With DFT (PBEsol), we obtain for ordered Hg0.5Zn0.5Se (P3m1) (ε_[0001] = +2%, uniaxial) (remark: without LO-TO splitting) a highest phonon wavenumber at q = 0 (without LO–TO splitting) of 199 1/cm. With DFT (PBE), we obtain for HfV2C2Si (P3m1) (-1.2% biaxial strain in the (0001) plane) an atomic volume of 12.0 Å³ per atom. Calculations on In3GaP4 (R3m) with DFT (PBE) yield a theoretical Eg^dir of 0.561 eV. In experiments on In0.75Ga0.25P (P63mc), the band gap is 1.6 eV (nanostructure, 10 K, photoluminescence assigned to band-to-band emission). Calculations on BaPbTi2O6 (Pmm2) with DFT (PBE) yield a minimum optical phonon frequency ω_min at the Γ point (imaginary modes negative) of 68.52 1/cm, an average high-frequency dielectric constant of 5.739 and a directionally averaged long-wavelength refractive index of 2.396. With DFT (PBEsol), we obtain for a nanosheet of MoReS4 (uniaxial ε = +0.5% along the shortest lattice translation) a work function of 4.50 eV. Calculations on CsAlO2 (Fd-3m) with DFT (PBEsol) yield a cell length a of 8.121 Å, a crystal density of 4.760 g/cm³ and a mean NN distance of 2.160 Å. Measurements on it find a = 8.098 Å (diffraction). Calculations on Cr3TlTe3 (P63/m) with HSE06 hybrid DFT yield a theoretical Eg of 0.00 eV. Calculations on 15R-SiC (R3m) with DFT (PBEsol) yield a mean density of states in a window of roughly ±0.2 eV centred on EF of 0.127 states/eV per atom.